{"formula": "Cs3CoO3(O2)", "sg": "Immm", "xc": "r2SCAN+U", "largest atomic magnetic moment [μB]": 2.81, "magnetization [T]": 0.00, "energy of the lowest non-ferromagnetic order relative to the ferromagnetic state [meV per magnetic atom]": -18}
{"formula": "FeCoRhSi", "sg": "F-43m, no. 216", "xc": "r²SCAN", "largest atomic magnetic moment [μB]": 3.23, "magnetization [T]": 1.34, "Fermi-level spin polarization magnitude [%]": 53, "energy of the lowest non-ferromagnetic order relative to the ferromagnetic state [meV per magnetic atom]": 145}
{"formula": "MnVO4", "sg": "I41md, no. 109", "xc": "r²SCAN", "largest atomic magnetic moment [μB]": 2.63, "magnetization [T]": 0.82, "Fermi-level spin polarization magnitude [%]": 100, "energy of the lowest non-ferromagnetic order relative to the ferromagnetic state [meV per magnetic atom]": 17}
{"formula": "Eu2VO4", "sg": "I4/mmm, no. 139", "xc": "r²SCAN", "largest atomic magnetic moment [μB]": 6.47, "magnetization [T]": 1.94, "Fermi-level spin polarization magnitude [%]": 100, "energy of the lowest non-ferromagnetic order relative to the ferromagnetic state [meV per magnetic atom]": 6}
{"formula": "bavsiite (BaVSi2O7)", "xc": "r2SCAN+U", "largest atomic magnetic moment [μB]": 0.70, "magnetization [T]": 0.00, "energy of the lowest non-ferromagnetic order relative to the ferromagnetic state [meV per magnetic atom]": -2}
{"formula": "Sr3Co2N3", "sg": "I4/mmm, no. 139", "xc": "r²SCAN", "largest atomic magnetic moment [μB]": 1.70, "magnetization [T]": 0.00, "Fermi-level spin polarization magnitude [%]": 0.0, "energy of the lowest non-ferromagnetic order relative to the ferromagnetic state [meV per magnetic atom]": -201}
{"formula": "NiP2O5F2", "sg": "C2, no. 5", "xc": "r2SCAN+U", "largest atomic magnetic moment [μB]": 1.73, "magnetization [T]": 0.00, "energy of the lowest non-ferromagnetic order relative to the ferromagnetic state [meV per magnetic atom]": -1}
{"formula": "Y3Fe5O12 garnet", "observed": "ordered moment 3.75 μB (garnet, for Fe, octahedral (a) site, polarized neutron diffraction), saturation magnetisation 0.175 T (garnet, 293 K)", "xc": "r2SCAN+U", "largest atomic magnetic moment [μB]": 3.98, "magnetization [T]": 0.24, "energy of the lowest non-ferromagnetic order relative to the ferromagnetic state [meV per magnetic atom]": -191}
{"formula": "Cu2Fe3PdO8", "sg": "R-3m", "xc": "r²SCAN", "remark": "the magnetic order is undecided", "largest atomic magnetic moment [μB]": 3.85, "magnetization [T]": 0.47, "Fermi-level spin polarization magnitude [%]": 87, "energy of the lowest non-ferromagnetic order relative to the ferromagnetic state [meV per magnetic atom]": -34}
{"formula": "CsMgFeS3", "sg": "Ama2, no. 40", "xc": "r2SCAN+rVV10", "largest atomic magnetic moment [μB]": 3.31, "magnetization [T]": 0.00, "energy of the lowest non-ferromagnetic order relative to the ferromagnetic state [meV per magnetic atom]": -534}
{"formula": "RbMoO(PO4)Cl", "sg": "P4/nmm, no. 129", "observed": "ordered moment 0.53 μB (for Mo, 1.5 K, neutron powder diffraction)", "xc": "r²SCAN", "largest atomic magnetic moment [μB]": 0.40, "magnetization [T]": 0.07, "energy of the lowest non-ferromagnetic order relative to the ferromagnetic state [meV per magnetic atom]": 0.0}
{"formula": "Li3YMo2O6", "sg": "C2/m, no. 12", "xc": "r2SCAN+U", "largest atomic magnetic moment [μB]": 1.72, "magnetization [T]": 0.00, "energy of the lowest non-ferromagnetic order relative to the ferromagnetic state [meV per magnetic atom]": -80}
{"formula": "Na2Fe(CO3)2", "sg": "P-1", "xc": "r2SCAN+U", "largest atomic magnetic moment [μB]": 3.47, "magnetization [T]": 0.00, "energy of the lowest non-ferromagnetic order relative to the ferromagnetic state [meV per magnetic atom]": -6}
{"formula": "La5Sm3Mg2Cu2", "sg": "F-43m, no. 216", "xc": "r²SCAN", "remark": "4f moments left out; the magnetic order is undecided", "largest atomic magnetic moment [μB]": 0.04, "magnetization [T]": 0.02, "Fermi-level spin polarization magnitude [%]": 15}
{"formula": "Mn2Rh5CuSb2", "sg": "R3m, no. 160", "xc": "r²SCAN", "largest atomic magnetic moment [μB]": 3.99, "magnetization [T]": 0.80, "Fermi-level spin polarization magnitude [%]": 45, "energy of the lowest non-ferromagnetic order relative to the ferromagnetic state [meV per magnetic atom]": 19}
{"formula": "NpMoB4", "sg": "Cmmm, no. 65", "xc": "r²SCAN", "largest atomic magnetic moment [μB]": 3.07, "magnetization [T]": 0.00, "Fermi-level spin polarization magnitude [%]": 0.0, "energy of the lowest non-ferromagnetic order relative to the ferromagnetic state [meV per magnetic atom]": -29}
{"formula": "Rb2LiMoCl6", "sg": "P-6m2, no. 187", "xc": "r²SCAN", "largest atomic magnetic moment [μB]": 1.71, "magnetization [T]": 0.00}
{"formula": "K2LiCrI6", "sg": "C2/m", "xc": "r2SCAN+rVV10", "remark": "the magnetic order is undecided", "largest atomic magnetic moment [μB]": 3.16, "magnetization [T]": 0.10, "Fermi-level spin polarization magnitude [%]": 47, "energy of the lowest non-ferromagnetic order relative to the ferromagnetic state [meV per magnetic atom]": 0.2}
{"formula": "Ba4Cu3FeO8", "sg": "P42/mmc, no. 131", "xc": "r²SCAN", "largest atomic magnetic moment [μB]": 3.71, "magnetization [T]": 0.00, "energy of the lowest non-ferromagnetic order relative to the ferromagnetic state [meV per magnetic atom]": -179}
{"formula": "CsLa2I5", "sg": "Cmcm", "xc": "HSE06+D3", "largest atomic magnetic moment [μB]": 0.38, "magnetization [T]": 0.00, "energy of the lowest non-ferromagnetic order relative to the ferromagnetic state [meV per magnetic atom]": -4}
{"formula": "BaMnBiF", "sg": "P4/nmm, no. 129", "xc": "r2SCAN+rVV10", "largest atomic magnetic moment [μB]": 4.27, "magnetization [T]": 0.00, "energy of the lowest non-ferromagnetic order relative to the ferromagnetic state [meV per magnetic atom]": -294}
{"formula": "BaFe2Se4", "sg": "Cccm, no. 66", "observed": "BaFe2Se4 (I4/m): ordered moment 2.09 μB (for Fe, at 2 K, by neutron diffraction, on a powder)", "xc": "r²SCAN", "largest atomic magnetic moment [μB]": 3.38, "magnetization [T]": 0.00, "energy of the lowest non-ferromagnetic order relative to the ferromagnetic state [meV per magnetic atom]": -546}
{"formula": "BaCrAs", "sg": "P4/nmm", "xc": "r2SCAN+rVV10", "largest atomic magnetic moment [μB]": 3.71, "magnetization [T]": 0.00, "Fermi-level spin polarization magnitude [%]": 0.0, "energy of the lowest non-ferromagnetic order relative to the ferromagnetic state [meV per magnetic atom]": -363}
{"formula": "LaCrSb3", "sg": "Pbcm, no. 57", "observed": "ordered moment 1.91 μB (single crystal, for Cr, 10 K, neutron diffraction), saturation moment per atom 0.32 μB (orthorhombic Pbcm, single crystal, 2 K, magnetometry)", "xc": "r2SCAN+rVV10", "largest atomic magnetic moment [μB]": 3.17, "magnetization [T]": 0.00, "Fermi-level spin polarization magnitude [%]": 0.0, "energy of the lowest non-ferromagnetic order relative to the ferromagnetic state [meV per magnetic atom]": -40}